| crystal | space group | system | functional | remark | result | experimental value |
|---|---|---|---|---|---|---|
| ScGaO2 | R3m, #160 | - | HSE06+D3 | - | ΔEf -2.4 eV atom⁻¹ | - |
| 30 µm of 3C-AlN, doped to 2e15 cm⁻³ | - | - | VASP (PBE) | - | breakdown voltage (BV) 6140 V; log₁₀ J_tun at breakdown -14.1 A/cm²; E-field for an electron avalanche coefficient of 10⁴ cm⁻¹ 24.6 MV/cm; hole ionisation threshold energy 3.97 eV | - |
| hexagonal yttrium oxysulfide | P-3m1, #164 | - | HSE06 | - | ΔEf -3.4 eV atom⁻¹ | - |
| KLuO2 | R-3m | - | r²SCAN | - | V/N 15 Å³ per atom | - |
| TiBH | R-3m, #166 | - | r²SCAN | - | crystallographic density Dx 4.23 g cm⁻³; energy relative to the most stable decomposition products 10 meV/atom; cohesive energy per atom 5.22 eV atom⁻¹; total density of states (TDOS) at EF 0.18 per eV per atom | - |
| Si: silicon with 1 As added and 3 Si removed, in charge state −1, structure aa5968 | - | - | Our DFT code (PBEsol) | - | energy difference ΔE with respect to the starting configuration -0.80 eV | - |
| PrNi2Bi2 | P4/nmm, #129 | - | r²SCAN | 4f levels left out | calculated energy band gap 0.0 eV | - |
| Ba2AuAl | Amm2, #38 | - | r²SCAN | - | ΔEf -0.5 eV atom⁻¹ | - |
| AgO (silver(II) oxide) | Fm-3m, #225 | - | r²SCAN | - | ΔEf 0.0 eV atom⁻¹ | AgO (P21/c): formation enthalpy = -3 kcal/mol (298 K) |
| HgIn2Se4 (mercury indium selenide) | P-42m, #111 | - | HSE06 | - | calculated min. direct gap 1.48 eV | HgIn2Se4 (I-4): band gap = 1.58 eV (experimental column of Table 2) |
| Os3IrB4 | P-6m2, #187 | H interstitial | PBEsol | - | interstitial hydrogen binding energy -1.27 eV; ΔV on adding one H atom 3.1 Å³; change in total magnetic moment of the cell on adding one H atom 0.00 μ_B | - |
| Ti16N15 | P4/mmm, #123 | - | r²SCAN | - | net magnetization 0.0 Bohr magnetons per atom | - |
| Cs2SnCl4 | Aea2, #41 | - | r2SCAN+rVV10 | - | ΔEf -1.9 eV atom⁻¹ | - |
| NpO3F | Immm | - | r²SCAN | - | calculated min. direct gap 1.46 eV | - |
| PdAs2O6 (palladium metaarsenate) | P-31m, #162 | - | r2SCAN+rVV10 | - | crystallographic density Dx 6.21 g cm⁻³; energy relative to the most stable decomposition products -38 meV/atom; cohesive energy per atom 4.23 eV atom⁻¹ | - |
| excess hole in strained corundum-type In2O3 (ε = +2%, −1%) | - | - | Our DFT code (PBEsol+U) | - | self-localization energy 1.07 eV; hopping barrier height 0.452 eV; vertical (optical) detrapping energy 2.44 eV | - |